Computed values

Q: What does DFT (r2SCAN) give for rhombohedral Nb1 O3 Rb1 [R3̄c]?
A: The V/N is 16 Å3/atom.
Experimentally, Nb1 O3 Rb1 (P-1) has a volume of 17.24 Å³/atom (diffraction).

Task: estimate the DFT (r2SCAN) result for orthorhombic La1 Mn2 N3 [Immm].
Answer: V/N 12 Å3/atom

Task: estimate the r²SCAN+rVV10 result for cubic Ag5 S3 [P4̄3m].
Answer: V/N 19 Å3/atom

Q: What does r²SCAN+U give for monoclinic O8 P2 V3 [C2/m]?
A: The V/N is 10 Å3/atom.